formula & symmetry & system & method & remark & result & expt. \\
\hline
Mg3CdO4 & Pm-3m & at 4.5 GPa & DFT-PBEsol & - & length of lattice vector a 4.355 Å; crystal density 5.011 g/cm3; average distance from each atom to its closest neighbor 2.178 Å; shortest Mg nearest-neighbour distance 2.178 Å; maximum distance from Mg to its first-shell neighbors 2.178 Å; change in cell volume -2.705 % & - \\
YMn4Co3O12 & Im-3 & - & PBE+U & - & length of lattice vector a 7.430 Å & - \\
trigonal Ce$_{2}$HfO$_{6}$ & P$\bar{3}$m1 & - & DFT-PBEsol & - & crystal density 8.305 g/cm3; length of lattice vector a 3.755 Å; lattice parameter c 9.085 Å; average distance from the Hf site to its 8 nearest neighbors 2.224 Å & - \\
Co & Fm-3m & - & DFT (LDA) & - & V/N 10.2 Å3/atom & volume = 11.13 Å³/atom (291 K, diffraction) \\
Ge5Si2C & P3m1 & +3% uniaxial strain along [11-20] & MACE-MPA-0 (machine-learned potential) & - & elastic strain energy 5.462 meV atom⁻¹; σ$_{uniaxial}$ (tensile > 0) 2.970 GPa & - \\
ordered In$_{0.25}$Ga$_{0.25}$Al$_{0.5}$N & P$\bar{4}$2m & - & DFT-PBEsol & - & E$_{f}$ -0.80 eV atom⁻¹ & - \\
CsCl-type PdMn & - & +3% biaxial strain in the (110) plane, other dimensions held & DFT (LDA) & - & near-Fermi-level density of states (DOS, window half-width ≈ 0.4 eV) 0.622 states/eV per atom; maximum atom-resolved spin moment 3.892 μB; elastic strain energy 25.32 meV atom⁻¹; average in-plane stress (σ$_{xx}$ + σ$_{yy}$)/2 (tensile > 0) 9.344 GPa & unstrained PdMn (CuAuI type, P4/mmm): ordered moment = 4.4 μB (for Mn, 298 K, neutron diffraction) \\
HfSn$_{2}$Te$_{3}$S$_{2}$Se & - & two-dimensional (2D) nanosheet & DFT-r2SCAN & - & calculated bandgap energy 0.00 eV & - \\
cubic metallic silver (Ag) & Fm$\bar{3}$m & - & DFT-PBE & doubtful & average distance from each atom to its closest neighbor 2.933 Å & - \\
cubic perovskite monostrontium ruthenate & - & at 2.5 GPa & DFT-PBEsol & - & length of lattice vector a 3.894 Å; crystal density 6.656 g/cm3; average distance from each atom to its closest neighbor 2.108 Å; shortest O nearest-neighbour distance 1.947 Å; maximum distance from O to its first-shell neighbors 1.947 Å; change in cell volume -1.260 % & SrRuO3 (orthorhombic, Pnma) at ambient pressure: density = 6.484 g/cm³ \\
CoAgNi2Ge4 & Pm & - & MACE-MPA-0 (machine-learned potential) & - & E$_{f}$ -0.11 eV atom⁻¹ & - \\
orthorhombic GdPt$_{2}$Si & Pnma & - & PBE+U & - & magnetic moment 1.80 μB per atom & - \\
NbWFe2Ga4Ge4 & I-42m & - & DFT-r2SCAN & not the ground state & magnetic moment 0.41 μB per atom & - \\
tetragonal In$_{3}$NAs$_{2}$ & I$\bar{4}$m2 & - & DFT-PBEsol & - & G$_{VRH}$ 27.81 GPa; VRH-averaged elastic modulus E 73.91 GPa; stiffness matrix element C11 118.8 GPa; stiffness matrix element C12 43.84 GPa; stiffness matrix element C13 59.02 GPa; stiffness matrix element C33 88.74 GPa & - \\
A15 Mo$_{3}$Pt & Pm$\bar{3}$n & - & EAM (force field) & without LO-TO splitting & ω$_{max}$(Γ) 339 1/cm & - \\
Bi2Te3 & R-3m & +1.2% biaxial strain in the (0001) plane & PBE+D3 & - & elastic strain energy 1.972 meV atom⁻¹; average in-plane stress (σ$_{xx}$ + σ$_{yy}$)/2 (tensile > 0) 0.749 GPa & - \\
SnMoS4 & P-6m2 & +1.5% biaxial strain in the (0001) plane, other dimensions held & PBE+D3(BJ) & - & average distance from each atom to its closest neighbor 2.516 Å; shortest Mo nearest-neighbour distance 2.469 Å; maximum distance from Mo to its first-shell neighbors 2.469 Å & - \\
FeB-type YNi & Pnma & -0.8% biaxial strain in the (001) plane & DFT-PBEsol & - & V/N 19.2 Å3/atom & unstrained YNi (Pnma): volume = 20.34 Å³/atom (diffraction) \\
monoclinic Ge$_{11}$Si & Cm & - & Tersoff (force field) & - & softest optical mode frequency at q = 0 (negative if unstable) 109.2 1/cm & - \\
trigonal Cd$_{2}$ZnSe$_{3}$ & P3m1 & - & DFT-PBEsol & - & G$_{VRH}$ 18.12 GPa; VRH-averaged elastic modulus E 49.01 GPa; stiffness matrix element C11 81.95 GPa; stiffness matrix element C12 41.24 GPa; stiffness matrix element C13 38.97 GPa & - \\
monoclinic Co$_{6}$Pd & C2/m & +2.4% biaxial strain in the (001) plane, other dimensions held & DFT-PBEsol & - & magnetic moment 1.49 μB per atom & - \\
orthorhombic TaNb$_{7}$P$_{8}$ & Fmm2 & - & DFT-PBEsol & - & crystal density 7.198 g/cm3; average distance from each atom to its closest neighbor 2.522 Å; length of lattice vector a 6.578 Å; length of lattice vector b 13.29 Å; lattice parameter c 11.39 Å; average distance from the P site to its 6 nearest neighbors 2.523 Å & - \\
orthorhombic Hf$_{3}$CN$_{2}$ & Immm & - & PET-OMat-S (machine-learned potential) & - & compression modulus 248 GPa & - \\
Ge2S3Se & - & sheet & DFT-r2SCAN & doubtful & valence band maximum below the vacuum level 6.07 eV & - \\